Calculated properties

We ran hybrid DFT (HSE06) on KNbO3 (Pm-3m) and found that its V/N is 12.6 Å^3/atom. As measured, KNbO3 (P4mm) has a volume of 12.98 Å³/atom (diffraction).
We ran hybrid DFT (HSE06) on Sr3Cr2O8 (R-3m) and found that its V/N is 13.9 Å^3/atom. Experimentally, it has a volume of 13.89 Å³/atom (diffraction).
We ran B3LYP on chalcopyrite silver aluminium diselenide and found that its V/N is 25.9 Å^3/atom. Experimentally, it has a volume of 23.83 Å³/atom (diffraction).
When terbium(III) nitride (Fm-3m) is calculated with PBE+D3, the V/N is 14.8 Å^3/atom. Experiment gives it a volume of 15.01 Å³/atom (diffraction).
When LiCa3OsO6 (R-3c) is calculated with HSE06+D3, the V/N is 11.6 Å^3/atom. Experimentally, it has a volume of 12.17 Å³/atom (290 K, diffraction).
When aluminium antimonide is calculated with revPBE, the V/N is 30.7 Å^3/atom. Experimentally, AlSb (F-43m) has a volume of 28.86 Å³/atom (diffraction).
We ran vdW-DF-cx on β-tripotassium hexafluoroaluminate and found that its V/N is 15.4 Å^3/atom.
When xenotime erbium(III) phosphate is calculated with vdW-DF2, the V/N is 12.4 Å^3/atom. In the lab, ErPO4 (I41/amd) shows a volume of 11.73 Å³/atom (diffraction).
We ran PBE+D3 on LuAu2 (I4/mmm) and found that its V/N is 19.5 Å^3/atom.
We ran DFT (r2SCAN) on Ba2YGaTe5 (Cmc2_1) and found that its V/N is 36.4 Å^3/atom. In experiments on it, the volume is 34.73 Å³/atom (153 K, diffraction).
We ran vdW-DF-cx on ZnSO4·7H2O (P2_12_12_1) and found that its V/N is 8.8 Å^3/atom.
When L21 Ni2TaAl is calculated with DFT (LDA), the V/N is 12.6 Å^3/atom.
We ran revTPSS on cadmium ferrite (CdFe2O4) and found that its V/N is 11.8 Å^3/atom.
We ran vdW-DF2 on YVO4 (I41/amd) and found that its V/N is 14.1 Å^3/atom. When it is measured, the volume is 13.28 Å³/atom (diffraction).
When TiCl4 (P21/c) is calculated with hybrid DFT (HSE06) (remark: it relaxed far from the starting structure), the V/N is 41.1 Å^3/atom. In experiments on it, the volume is 29.62 Å³/atom (150 K, diffraction).
We ran r²SCAN+D3 on barium diazide (P2_1/m) and found that its V/N is 16.0 Å^3/atom.
We ran optB86b-vdW on Cu2ZnSnS4 (I-4) and found that its V/N is 20.0 Å^3/atom. In the lab, it shows a volume of 20.02 Å³/atom (293 K, diffraction).
When tetragonal silver gallium disulfide is calculated with revPBE, the V/N is 22.8 Å^3/atom. In experiments on it, the volume is 21.30 Å³/atom (diffraction).
When filled skutterudite CeFe4P12 (Im-3) is calculated with PBE+U, the V/N is 13.9 Å^3/atom.
We ran vdW-DF-cx on rocksalt rubidium hydride (Fm-3m) and found that its V/N is 26.6 Å^3/atom. In experiments on it, the volume is 27.35 Å³/atom (298 K, diffraction).
We ran MACE-MPA-0 (a learned potential that was trained on PBE), at its own relaxed structure and not DFT's on Rh2Si (Pnma) and found that its V/N is 13.4 Å^3/atom.
We ran DFT-PBE on huntite-type gadolinium ferroborate and found that its V/N is 10.3 Å^3/atom. Measurements on it find a volume of 9.87 Å³/atom (297 K, diffraction).
When Gd4GaSbS9 (Aea2) is calculated with r²SCAN+D3, the V/N is 22.1 Å^3/atom. As measured, it has a volume of 22.16 Å³/atom (293 K, diffraction).
When Pd2In3 (P-3m1) is calculated with RPBE, the V/N is 21.4 Å^3/atom.